rock-salt RbH [Fm-3m]
functional: HSE06
calculated least direct gap: 3.91 eV
density: 2.63 g/cm³
energy above competing phases: -75 meV/atom
measured: band gap = 4.91 eV (powder, optical transmission), density = 2.59 g/cm³ (298 K)

Cs₂NaFeAs₂ [Ibam]
functional: r²SCAN
calculated least direct gap: 0.90 eV

GdInO3 [Pnma]
functional: r²SCAN
calculated least direct gap: 3.38 eV

NaMoS₂ [P-1]
functional: HSE06
calculated least direct gap: 1.46 eV